Ga<sub>3</sub>In<sub>3</sub>N<sub>4</sub>As<sub>2</sub> in P3m1 by PET-MAD-S 1.6+D3(BJ) (machine-learned potential) (remark: without LO-TO splitting) → highest optical phonon frequency at Γ 659 cm-1
hexagonal MoP by N12 (remark: without LO-TO splitting) → highest optical phonon frequency at Γ 440 cm-1; vs expt.: highest zone-centre phonon = 409 cm⁻¹ (single crystal, Raman at room temperature)
Sn<sub>2</sub>CGe in P6<sub>3</sub>mc by DFT (LDA) (remark: without LO-TO splitting) → highest optical phonon frequency at Γ 550 cm-1
RuGa2 in Fddd by PET-OMat-S (machine-learned potential) (remark: without LO-TO splitting) → highest optical phonon frequency at Γ 276 cm-1
Z-phase TaCrN in P4/nmm by MACE-MPA-0 (machine-learned potential) (remark: without LO-TO splitting) → highest optical phonon frequency at Γ 406 cm-1
In4NAs3 in P3m1, on the lattice of In4NP3 by PET-MAD-S 1.6 (machine-learned potential) (remark: without LO-TO splitting) → highest optical phonon frequency at Γ 550 cm-1
Pb<sub>2</sub>C in I-4m2 by DFT (r2SCAN) (remark: without LO-TO splitting) → highest optical phonon frequency at Γ 520 cm-1
Ga<sub>3</sub>BP<sub>3</sub>Bi in Amm2 by r²SCAN+D3(BJ) (remark: without LO-TO splitting) → highest optical phonon frequency at Γ 635 cm-1
AlIn<sub>3</sub>N<sub>3</sub>P in P3m1 by DFT-PBEsol (remark: without LO-TO splitting) → highest optical phonon frequency at Γ 681 cm-1
BiSeO in I4/mmm by PET-OMat-S (machine-learned potential) (remark: without LO-TO splitting) → highest optical phonon frequency at Γ 381 cm-1
CsCl<sub>2</sub> in C2/m by DFT-PBEsol (remark: without LO-TO splitting) → highest optical phonon frequency at Γ 346 cm-1
ScGeTe<sub>3</sub> in P-31m by rVV10 (remark: without LO-TO splitting) → highest optical phonon frequency at Γ 270 cm-1
Ba2Pt2Zn in R-3m by DFT (r2SCAN) (remark: without LO-TO splitting) → highest optical phonon frequency at Γ 184 cm-1
Ga<sub>3</sub>AlLa<sub>4</sub> in Cm, -2% biaxial strain in the (001) plane by DFT (r2SCAN) (remark: without LO-TO splitting) → highest optical phonon frequency at Γ 288 cm-1
InGaY4Sb6 in Cm by DFT (r2SCAN) (remark: without LO-TO splitting) → highest optical phonon frequency at Γ 191 cm-1
HgPtTi in P4/nmm, +2.4% shear strain between [100] and [001] by DFT (r2SCAN) (remark: without LO-TO splitting) → highest optical phonon frequency at Γ 258 cm-1
YScN<sub>2</sub> in P2/m by DFT-PBEsol (remark: without LO-TO splitting) → highest optical phonon frequency at Γ 624 cm-1
AcCsSeTe in R3m by DFT (r2SCAN) (remark: without LO-TO splitting) → highest optical phonon frequency at Γ 130 cm-1
TiNbAl2 in Fm-3m by PET-OMAD-S (machine-learned potential) (remark: without LO-TO splitting) → highest optical phonon frequency at Γ 331 cm-1
AlIn2GaO6 in P-6m2, on the lattice of ScIn2GaO6 by PET-OMat-S (machine-learned potential) (remark: without LO-TO splitting) → highest optical phonon frequency at Γ 616 cm-1
InZnTi<sub>4</sub>N<sub>2</sub> in P-6m2 by DFT (r2SCAN) (remark: without LO-TO splitting) → highest optical phonon frequency at Γ 592 cm-1
HfPt2O6 in P-31m by MACE-MPA-0+D3(BJ) (machine-learned potential) (remark: without LO-TO splitting) → highest optical phonon frequency at Γ 727 cm-1
Al<sub>2</sub>Ag<sub>2</sub>La in I4/mmm, +1% uniaxial strain along [110] by hybrid DFT (HSE06) (remark: without LO-TO splitting) → highest optical phonon frequency at Γ 339 cm-1
In3GaAs3Sb in Pm, -0.75% uniaxial strain along [001] by DFT-PBEsol (remark: without LO-TO splitting) → highest optical phonon frequency at Γ 224 cm-1
SrMgAgSn2 in I-4m2, +1.5% uniaxial strain along [001] by DFT-PBEsol (remark: without LO-TO splitting) → highest optical phonon frequency at Γ 234 cm-1
rhombohedral LaAlO3 in R-3c, -0.8% uniaxial strain along [0001] by DFT (r2SCAN) (remark: without LO-TO splitting) → highest optical phonon frequency at Γ 772 cm-1
Rh3AsP in I212121, +1.6% biaxial strain in the (100) plane by PET-OMat-S (machine-learned potential) (remark: without LO-TO splitting) → highest optical phonon frequency at Γ 368 cm-1
CdCaO<sub>2</sub> in R-3m by PET-OMAD-S (machine-learned potential) (remark: without LO-TO splitting) → highest optical phonon frequency at Γ 441 cm-1
Ca<sub>2</sub>GeSi in Amm2 by DFT-PBEsol (remark: without LO-TO splitting) → highest optical phonon frequency at Γ 307 cm-1
CsAuHgTe2 in Cmme by hybrid DFT (HSE06) (remark: without LO-TO splitting) → highest optical phonon frequency at Γ 193 cm-1
GaIn<sub>2</sub>P<sub>3</sub> in I-4m2, -2.25% biaxial strain in the (001) plane by DFT (r2SCAN) (remark: without LO-TO splitting) → highest optical phonon frequency at Γ 363 cm-1
Ge2SiN4 in Imma, -1.5% biaxial strain in the (001) plane by DFT (r2SCAN) (remark: without LO-TO splitting) → highest optical phonon frequency at Γ 925 cm-1